Calculated properties

Calculations on InAlO3 (space group Cm) with r2SCAN (remark: doubtful) yield a hole effective mass (harmonic mean over directions) of 3.073 m0. Calculations on InAl2P2As (space group Imm2) with GFN1-xTB (tight binding) yield a mean atomic volume of 23 Å³ per atom. Calculations on HfZrO4 (space group Pc) with PBEsol yield a cell length a of 5.027 Å, a lattice parameter b of 5.230 Å and a unit-cell edge length c of 5.047 Å. With HSEsol, we obtain for ScCuS2 (space group P3m1) a theoretical energy band gap of 1.8 eV. As measured, it has a band gap of 1.8 eV (optical absorption). Calculations on TaNb (space group Cmme) with PBE yield an E_form of 0.0 eV/atom. Calculations on the (010) surface of CoNiSi2 (space group Pmc2_1) (thickness t = 5.8 Å) with PBE yield a surface energy of 2.9 J m⁻². Calculations on Mg substituting for Bi in NaYBi (space group I4/mmm) (25% Mg) with revPBE yield a density of states within about 0.4 eV of the Fermi energy of 0.656 states/eV per atom. Calculations on the (11-20) surface of Pb4SnSe5 (space group R-3m) (thickness t = 4.3 Å) with PBEsol yield an IP of 4.7 eV. Calculations on the (110) surface of L10 NiPt (space group P4/mmm) (thickness t = 9.5 Å) with WC yield a WF of 5.3 eV. With r2SCAN, we obtain for rh-indium oxide (remark: doubtful: it includes the strain energy of another functional's geometry) an E_form of -1.8 eV/atom. In the lab, In2O3 (R-3c) shows a formation enthalpy of -925.92 kJ/mol (α, 298 K). Calculations on the (10-10) surface of SnSi5C6 (space group P31m) (14.3 Å film) with PBE+D3(BJ) (remark: doubtful: it includes the strain energy of another functional's geometry) yield a surface energy of 2.7 J m⁻². Calculations on a sheet of WMoS4 (space group Cm) (1 layer) with LDA yield a conduction-band effective mass of 0.42 m0. Calculations on a neutral Br vacancy in Li2BrI (space group P3m1) (36-atom cell) with PBE+D3(BJ) yield a net spin magnetization integrated over the cell of 0.999 Bohr magnetons and a largest local spin magnetic moment μ_spin of 0.037 Bohr magnetons. With LDA, we obtain for a neutral N vacancy (next to 2 Si) in ZrSi5N8 (space group I-4) (28-site supercell) (remark: doubtful: the moment doesn't fit the electron count, so bands are partly filled on this k-mesh) a net spin magnetization integrated over the cell of 0.828 Bohr magnetons and a largest local spin magnetic moment μ_spin of 0.122 Bohr magnetons. Calculations on a nanosheet of BiTeCl (bismuth tellurochloride) (space group P6_3mc) (2-layer) with HSE06@PBE (remark: doubtful) yield an electron affinity of 5.6 eV. With PBEsol, we obtain for the (10-10) surface of hexagonal gallium nitride (thickness t = 8.3 Å) an IP of 5.7 eV. When GaN (P63mc) is measured, the ionisation energy is 7.5 eV (p-type; sum of electron affinity and band gap).